{"compound": "tetragonal InBN₂", "space_group": "#115", "system": "uniaxial strain ∥ [110]: +1.5%", "method": "PBE+D3(BJ)", "volume [Å³ per atom]": 10.0}
{"compound": "tetragonal titanium orthosilicate", "space_group": "#109", "system": "P = 6 GPa", "method": "rigid-ion Morse (force field)", "volume [Å³ per atom]": 9.2}
{"compound": "cubic CoRu₂", "space_group": "#225", "method": "DFT-PBEsol", "volume [Å³ per atom]": 14.1}
{"compound": "cubic cesium lithium chromate", "space_group": "#216", "system": "(111)-plane biaxial strain: +1.5%", "method": "PET-MAD-S 1.6 (machine-learned potential)", "volume [Å³ per atom]": 19.3}
{"compound": "TiTaRu2", "space_group": "Fm-3m", "system": "at 12 GPa", "method": "revPBE", "volume [Å³ per atom]": 14.9}
{"compound": "Li2PdIn", "space_group": "F-43m", "method": "DFT-PBE", "volume [Å³ per atom]": 16.4}
{"compound": "trigonal Al₄Se₃S", "space_group": "#156", "method": "PBE+D3(BJ)", "volume [Å³ per atom]": 23.8}
{"compound": "monoclinic SiGe", "space_group": "#11", "system": "(001)-plane biaxial strain: -2%", "method": "DFT-PBE", "volume [Å³ per atom]": 21.4}
{"compound": "orthorhombic FeCoPdCu", "space_group": "#47", "method": "PET-OMat-S (machine-learned potential)", "volume [Å³ per atom]": 12.6}
{"compound": "trigonal Ga₃PAsSb", "space_group": "#156", "method": "DFT-PBE", "volume [Å³ per atom]": 24.8}
{"compound": "Ag3Cu3Sn2", "space_group": "Pm", "method": "RPBE", "volume [Å³ per atom]": 18.0}
{"compound": "MnFe3", "space_group": "Pmm2", "system": "-0.8% biaxial strain in the (010) plane", "method": "PW91", "volume [Å³ per atom]": 10.2}
{"compound": "orthorhombic Ni₄Pd", "space_group": "#71", "method": "DFT-PBE", "volume [Å³ per atom]": 11.9}
{"compound": "monoclinic Ce₃HfO₈", "space_group": "#12", "method": "DFT-PBEsol", "volume [Å³ per atom]": 12.5}
{"compound": "orthorhombic PdBi₂", "space_group": "#58", "method": "revPBE", "volume [Å³ per atom]": 27.9, "experiment": "PdBi2 (I4/mmm): volume 24.46 Å³/atom (diffraction)"}
{"compound": "ZrSn3S4Se4", "space_group": "P3m1", "system": "+1.2% biaxial strain in the (0001) plane", "method": "PBE+D3(BJ)", "volume [Å³ per atom]": 24.1}